Calculated properties

compound  symmetry  case  method  calculated largest energy gap near the Fermi level [eV]  calculated HOMO-LUMO gap [eV]  measured
monoclinic caustic soda  -  neutral vacancy on the O sublattice (V_O), 24-atom cell  TPSS  3.886  3.886  -
Ti2Pt2GeSi  R3m  -  revPBE  0.893  0.893  -
trigonal Al2InSb2As  P3m1, No. 156  -  HSE  1.028  1.028  -
BiAl3O6  R3  Sn substituting for Bi, 1 in 4  GGA-PBE  1.431  0.275  -
monoclinic ordered Zr0.25Ti0.75O2  Pm, No. 6  Ti-site Hf (Hf_Ti) (site 1 of 3), 1 in 6  DFT-LDA  2.795  2.795  -
tetragonal Al3PAs2  I-4m2, No. 119  Al-site Be (Be_Al) (next to 4 As), 1 in 15  BLYP  1.645  0.000  -
Ge2SSe  Pmn21  Li substituting for Ge (next to 3 S), 6.25% Li  rev-vdW-DF2  1.012  0.000  undoped Ge2SSe (alloy, Pnma): band gap 1.38 eV (polarised absorption and photoreflectance)
tetragonal ZrHfSi2O8  I-4m2, No. 119  Si-site Ge (Ge_Si) (site 2 of 2), 1 in 8  HSE06@PBE  6.896  6.896  -